DFT results

- NaBaCdP in P4/nmm, No. 129: DFT-HSE06 calculated E_gap 0.00 eV
- Ru6PtNi2 in P-3m1, No. 164, external pressure of 1.5 GPa: r2SCAN+SOC calculated E_gap 0.00 eV
- LaAlO3 in P21/m: DFT-HSE06 ΘD (elastic) 485.0 K
- Pd2Cd in C2/m, No. 12, keeping the Pd2In lattice: DFT-PBEsol ΘD (elastic) 265.7 K
- Mn3Co3Ni2 in Immm, +1% biaxial strain in the (100) plane: DFT-PBEsol electronic DOS in a window of about ±0.2 eV centered on the Fermi energy 1.105 states/eV per atom, spin polarisation near the Fermi level 29.56 %, largest on-site spin moment 2.692 Bohr magnetons, strain energy Es 0.739 meV atom⁻¹, average in-plane stress (σxx + σyy)/2 (tensile > 0) 1.071 GPa
- CoIn2 in Fddd, at 2.5 GPa: DFT-r2SCAN lattice constant a 5.129 Å, unit-cell edge length b 9.390 Å, c-axis lattice parameter 17.54 Å, calculated density 9.074 g/cc, mean NN distance 2.638 Å, smallest first-neighbour distance of cobalt 2.632 Å; vs experiment: CoIn2 (CuMg2 type, Fddd) at ambient pressure: density 8.68 g/cm³; CoIn2 (Fddd): a = 5.282, b = 9.402, c = 17.846 Å (diffraction, on the paper's own axes)
- VSe in P63/mmc, +2.4% biaxial strain in the (10-10) plane, other dimensions held: MACE-MPA-0 (machine-learned potential) (remark: not the ground state) strain energy Es 9.858 meV atom⁻¹, average in-plane stress (σxx + σyy)/2 (tensile > 0) 3.490 GPa
- ordered LaTa0.5Nb0.5O4 in P2, No. 3, +0.75% [100]/[010] shear strain: G0W0+BSE (remark: doubtful) Eb^exc of the direct-exciton ground state 0.940 eV, refractive index at λ = 589 nm from the Bethe–Salpeter equation 2.171
- Sr2ScRuO6 in Fm-3m: DFT-PBEsol (remark: not the ground state) calculated E_gap 0.00 eV
- Y2Rh2Co in Immm, No. 71, external pressure of 15 GPa: DFT (LDA) electronic DOS in a window of about ±0.2 eV centered on the Fermi energy 0.983 states/eV per atom, spin polarisation near the Fermi level -41.29 %, largest on-site spin moment 0.680 Bohr magnetons
- Ta2Se in P4/nmm: vdW-DF electronic DOS in a window of about ±0.2 eV centered on the Fermi energy 0.599 states/eV per atom
- cubic CuZrF6 in Fm-3m: rev-vdW-DF2 electronic DOS in a window of about ±0.2 eV centered on the Fermi energy 0.513 states/eV per atom, spin polarisation near the Fermi level -100 %, largest on-site spin moment 0.779 Bohr magnetons, total energy with respect to the P-3 structure -68.98 meV atom⁻¹
- YLuAu6 in Pmm2, No. 25: DFT-r2SCAN electronic DOS in a window of about ±0.2 eV centered on the Fermi energy 0.316 states/eV per atom
- 1T-TiSe2 in P-3m1, No. 164, +0.75% strain applied along the [1-100] axis: MS2 electronic DOS in a window of about ±0.2 eV centered on the Fermi energy 0.213 states/eV per atom, mean Fermi speed 3.154 10⁵ m/s
- PdCu4 in C2/m, No. 12: RPA@PBEsol (remark: doubtful: it includes the strain energy of another functional's geometry) enthalpy of formation -0.08 eV atom⁻¹
- ordered SnS0.2Se0.6Te0.2 in I4mm, No. 107, keeping the Pb5SSe3Te lattice: DFT-r2SCAN mean NN distance 2.797 Å, mean Sn-site bond distance (CN = 6) 3.133 Å
- LaAgTiO4 in P4/nmm, No. 129, external pressure of 9 GPa: HSE06+BSE refractive index at λ = 589 nm from the Bethe–Salpeter equation 2.292
- BC2V6 in R-3, No. 148, +1% isotropic strain within the (0001) plane: DFT-PBEsol electronic DOS in a window of about ±0.2 eV centered on the Fermi energy 0.873 states/eV per atom, strain energy Es 3.102 meV atom⁻¹, average in-plane stress (σxx + σyy)/2 (tensile > 0) 4.854 GPa
- Li2AgTaSe2S2 in Fmm2, No. 42: DFT-PBEsol (remark: doubtful) harmonic mean of the directional hole effective masses 1.069 m_e
- C6H4BCl3N2Te in C2/m, No. 12: r2SCAN+D3(BJ)+SOC atomic volume 14.7 A^3/atom
- YInPbCl6 in P312: SevenNet-0 (machine-learned potential) G_Hill 4.50 GPa, Young's modulus (Voigt–Reuss–Hill average) 12.40 GPa, elastic constant C11 28.67 GPa, elastic constant C12 21.18 GPa, elastic constant C13 12.31 GPa, elastic constant C33 15.88 GPa
- Pb2NiO3F in P4/nmm, No. 129: DFT-r2SCAN enthalpy of formation -1.38 eV atom⁻¹
- CoZn6Pd in P4/mmm, No. 123, external pressure of 20 GPa: DFT-r2SCAN lattice constant a 3.615 Å, c-axis lattice parameter 7.222 Å, calculated density 9.809 g/cc, mean NN distance 2.512 Å, smallest first-neighbour distance of zinc 2.497 Å, first-shell Zn bond distance (max.) 2.614 Å
- Nb3Ir4Ge4 in Immm, No. 71: N12 calculated E_gap 0.00 eV
- RbKNaAs in P6_3mc, No. 186: DFT-r2SCAN electron effective mass m* 0.14 m_e
- BiRhF6 in R-3, No. 148: DFT-PBEsol enthalpy of formation -1.97 eV atom⁻¹
- Ga6InP6Sb in R3m, No. 160: DFT-r2SCAN calculated density 4.500 g/cc, mean NN distance 2.387 Å, lattice constant a 3.967 Å, c-axis lattice parameter 68.31 Å, mean In-site bond distance (CN = 4) 2.504 Å
- Np2Rh2Sn in P4/mbm: PET-OMat-S (machine-learned potential) elastic constant C44 36.02 GPa, Poisson's ratio νH in the Hill approximation 0.372, polycrystalline longitudinal sound velocity 3.521 km/s, aggregate shear-wave velocity VS 1.587 km/s, ΘD (elastic) 193.9 K
- Zr6GeSb2 in P-6: DFT-r2SCAN atomic volume 22.0 A^3/atom
- In3PAsSb in P3m1, No. 156: PET-OMat-S (machine-learned potential) enthalpy of formation -0.15 eV atom⁻¹
- Ba2AuN in R3m, No. 160: MACE-MPA-0 (machine-learned potential) atomic volume 29.1 A^3/atom
- ordered CuIn0.5Ga0.5S2 in I-42m, No. 121, external pressure of 4.5 GPa: HSEsol calculated E_gap 1.60 eV